DFT-PBE run on Ta2Te (#164) finished: electronic DOS in a window of about ±0.2 eV centered on the Fermi energy = 0.817 states/eV per atom
PET-OMAD-S (machine-learned potential) run on ordered ZnS0.4Te0.6 (#160), -2.25% uniaxial strain along [1-100], other dimensions held finished: total energy per atom referenced to zero strain = 3.725 meV atom⁻¹, σ (uniaxial, tension positive) = -2.239 GPa
DFT-PBEsol run on ordered In0.25Al0.5Ga0.25As0.75Sb0.25 (#1) finished: CBM effective mass = 0.04 m0
DFT-PBEsol run on ordered Si0.5Ge0.5 (#194) finished: electronic DOS in a window of about ±0.2 eV centered on the Fermi energy = 0.366 states/eV per atom, average band velocity magnitude at EF = 11.02 10⁵ m/s, modulus of rigidity (Hill average) = 28.65 GPa, Hill Young's modulus EH = 77.04 GPa, energy relative to the I-4m2 phase = 258.1 meV atom⁻¹, ν_VRH = 0.344
SevenNet-0 (machine-learned potential) run on VFeCoNi (#47) finished: volume per atom = 11 Å^3/atom
DFT-PBEsol run on ordered Ge2.5Si0.5N4 (#216), +3% uniaxial strain along [111] (remark: doubtful) finished: orientationally averaged effective hole mass (harmonic average) = 1.009 m0
PBE+D3(BJ) run on AlBNSb (P-6m2) (remark: doubtful: the gap is so narrow that the bands may be crossed or inverted) finished: calculated energy gap = 0.0 eV
DFT-PBEsol run on BaPtGe (#198) finished: volume per atom = 26 Å^3/atom [expt.: volume = 25.59 Å³/atom (diffraction)]
DFT-PBE run on ordered In0.6Al0.4P (#160) finished: transverse acoustic velocity vT in polycrystalline form = 3.085 km/s, Debye temperature derived from elastic moduli = 354.0 K
DFT (LDA) run on TiPt4Te6Se4 (P3m1), +2.4% biaxial strain in the (0001) plane (remark: doubtful) finished: electronic DOS in a window of about ±0.4 eV centered on the Fermi energy = 0.406 states/eV per atom
SCAN run on TiMoGeSi3 (#5), -2.25% biaxial strain in the (001) plane finished: electronic DOS in a window of about ±0.2 eV centered on the Fermi energy = 0.350 states/eV per atom
DFT (r2SCAN) run on LuNaSSe (#109) finished: orientationally averaged effective hole mass (harmonic average) = 0.539 m0